Compound	Symmetry	Case	Theory	Remark	Result	measured
AlNaSi	P4/nmm	+1% biaxial strain in (110), no Poisson relaxation	DFT (PBE)	-	average nearest-neighbor distance 2.770 Å; distance from silicon to the closest atom in its first coordination shell 2.583 Å; first-shell Si bond distance (max.) 2.583 Å	-
O4TiV	Imm2	-	vdW-DF	-	enthalpy of formation -2.98 eV atom⁻¹	-
Ni3Si	Pm-3m	with the lattice vectors of Ni3Ge	DFT (PBEsol)	-	average nearest-neighbor distance 2.493 Å; avg. NN distance at the Si site (12 neighbors) 2.493 Å	-
alpha-BaO8P2Sn	-	uniaxial strain ∥ [001]: +1.6%	DFT (PBEsol)	-	V/N 14.3 Å3/atom	unstrained BaO8P2Sn (C2/m): volume = 14.13 Å³/atom (293 K, diffraction)
SnSi3	P3m1	at 1 GPa	DFT (PBEsol)	-	cell length a 3.997 Å; lattice parameter c 6.644 Å; density 3.666 g/cc; average nearest-neighbor distance 2.408 Å; distance from tin to the closest atom in its first coordination shell 2.514 Å; first-shell Sn bond distance (max.) 2.584 Å	-
CdSnO3	R32	+1.5% biaxial strain in the (0001) plane	hybrid DFT (HSE06)	-	theoretical Eg^dir 2.114 eV	unstrained CdSnO3 (Pnma): band gap = 3.0 eV (powder)
γ-HTi	P4_2/mmc	-	DFT (PBEsol)	-	V/N 9.7 Å3/atom	-
ordered PtS0.5Se1.5	P-1	-	optB86b-vdW	doubtful: it includes the strain energy of another functional's geometry	energy difference ΔE with respect to the Pm ordered configuration -0.374 meV per atom	-
matlockite-type ClFSr	-	+1.2% equibiaxial strain in (001)	DFT (PBEsol)	-	cell length a 4.141 Å; lattice parameter c 6.828 Å; density 4.030 g/cc; average nearest-neighbor distance 2.665 Å; distance from fluorine to the closest atom in its first coordination shell 2.484 Å; first-shell F bond distance (max.) 2.484 Å	unstrained ClFSr (PbFCl type, P4/nmm): a = 4.126 Å
ordered Si0.5Sn0.5	P6_3/mmc	-	GFN1-xTB (tight binding)	doubtful: it relaxed to a cell whose proportions differ from the given one's by over 8%	V/N 18.6 Å3/atom	-
tetragonal WSi2	I4/mmm	-1.5% biaxial strain in the (001) plane	DFT (PBEsol)	without LO-TO splitting	highest optical phonon frequency at Γ 442 cm⁻¹	WSi2 (I4/mmm): highest zone-centre phonon = 450 cm⁻¹ (film, Raman scattering)
AuBi4PdSb4	C222	-	DFT (PBEsol)	-	D(E) averaged from about 0.2 eV below to about 0.2 eV above EF 0.537 states/eV per atom	-
LaY4N5	R-3m	+2% biaxial strain in the (0001) plane, other dimensions held	DFT (PBE)	-	theoretical Eg^dir 0.523 eV	-
ordered MoS0.5Se1.5	P3m1	-	GW (G₀W₀@PBE)	-	theoretical band gap Eg 0.96 eV	-
ordered MoS1.5Se0.5	-	2D sheet, +1% in-plane biaxial strain	hybrid DFT (HSE06)	-	theoretical band gap Eg 1.96 eV	-
SnSiGe2	R3m	-1.2% uniaxial strain along [0001]	DFT (PBEsol)	-	strain averaged over the two transverse directions 0.224 %	-
W2TeO9	P4/mmm	-	WC	-	D(E) averaged from about 0.4 eV below to about 0.4 eV above EF 0.183 states/eV per atom	-
Ca2O6TiZr	P4/mmm	-	LDA+U	-	theoretical band gap Eg 2.66 eV	-
2H-CSi	-	-1.5% [0001] uniaxial strain, lateral dimensions fixed	Tersoff (force field)	-	elastic strain energy 4.102 meV per atom; uniaxial tensile stress (negative in compression) -8.784 GPa	-
ordered Sc0.8Ga0.2N	C2/m	-	DFT (PBEsol)	-	directionally averaged hole effective mass (harmonic mean) 0.425 m_0	-
NbP	I41md	-	DFT (PBEsol)	-	V/N 15.5 Å3/atom	-
MoSSe3Ta	P3m1	-	r2SCAN+rVV10	-	D(E) averaged from about 0.2 eV below to about 0.2 eV above EF 0.415 states/eV per atom	-
wurtzite MgTe	P6_3mc	-	DFT (PBEsol)	without LO-TO splitting	highest optical phonon frequency at Γ 261 cm⁻¹	-
polar orthorhombic HfO2	Pca2_1	+2.4% equibiaxial strain in (001)	DFT (PBEsol)	-	cell length a 5.330 Å; lattice parameter b 5.118 Å; lattice parameter c 4.952 Å; density 10.35 g/cc; average nearest-neighbor distance 2.069 Å; distance from hafnium to the closest atom in its first coordination shell 2.046 Å	unstrained HfO2 (phase not stated): density = 10.2 g/cm³